Within PBEsol, Mg2CdZn2O5 (R-3m) (remark: without LO-TO splitting) is found to have a highest Γ-point phonon frequency of 601 cm⁻¹.
Within PBEsol, LiVTe2 (P63/mmc) (+2% biaxial strain in the (0001) plane) (remark: without LO-TO splitting) is found to have a highest Γ-point phonon frequency of 332 cm⁻¹.
Within MACE-MPA-0 (machine-learned potential), BaBr6LaNa (P3) (remark: without LO-TO splitting) is found to have a highest Γ-point phonon frequency of 139 cm⁻¹.
Within r²SCAN+D3(BJ), 3R-tungsten(IV) sulfide ([11-20], [1-100] shear strain component = +3.6%) (remark: without LO-TO splitting) is found to have a highest Γ-point phonon frequency of 439 cm⁻¹. In the lab, WS2 (P63/mmc) shows a highest zone-centre phonon of 438 cm⁻¹ (at 300 K, by infrared reflectance, on a pressed pellet).
GeF4 (I-43m) (at 1 GPa) was studied in LDA (remark: without LO-TO splitting), where its highest Γ-point phonon frequency equals 749 cm⁻¹.
Within PET-OMAD-S+D3(BJ) (machine-learned potential), zirconium disulphide (ZrS2) (R-3m) ((0001)-plane biaxial strain: +1%) (remark: without LO-TO splitting) is found to have a highest Γ-point phonon frequency of 347 cm⁻¹. As measured, unstrained ZrS2 (1T trigonal, P-3m1) has a highest zone-centre phonon of 334 cm⁻¹ (300 K, micro-Raman spectroscopy).
Mo2TiSi3 (Amm2) was studied in HSE06 (remark: without LO-TO splitting), where its highest Γ-point phonon frequency equals 409 cm⁻¹.
NbNi2Ru4Ta (I4/mmm) was studied in SevenNet-0 (machine-learned potential) (remark: without LO-TO splitting), where its highest Γ-point phonon frequency equals 242 cm⁻¹.
AuCaF5 (P-1) was studied in PBEsol (remark: without LO-TO splitting), where its highest Γ-point phonon frequency equals 598 cm⁻¹.
Within HSE06, kotulskite (PdTe) (P63/mmc) (remark: without LO-TO splitting) is found to have a highest Γ-point phonon frequency of 180 cm⁻¹.
Within PET-OMat-S (machine-learned potential), Nb5Ru (Cmmm) (remark: without LO-TO splitting) is found to have a highest Γ-point phonon frequency of 247 cm⁻¹.
Within PBEsol, Al4In2P3Sb3 (P3m1) (-3% (11-20) biaxial strain, out-of-plane dimension fixed) (remark: without LO-TO splitting) is found to have a highest Γ-point phonon frequency of 457 cm⁻¹.
HfMoNb2 (P4/mmm) ([001], [100] shear strain component = +1.5%) was studied in PET-OMAD-S (machine-learned potential) (remark: without LO-TO splitting), where its highest Γ-point phonon frequency equals 212 cm⁻¹.
KNa2OPS3 (Cm) was studied in HSE06 (remark: without LO-TO splitting), where its highest Γ-point phonon frequency equals 1046 cm⁻¹.
Ru3Zn (P-6m2) ((10-10)-plane biaxial strain: +2%) was studied in PBEsol (remark: without LO-TO splitting), where its highest Γ-point phonon frequency equals 262 cm⁻¹.
Cu2NiSc3 (Cmmm) was studied in PBEsol (remark: without LO-TO splitting), where its highest Γ-point phonon frequency equals 241 cm⁻¹.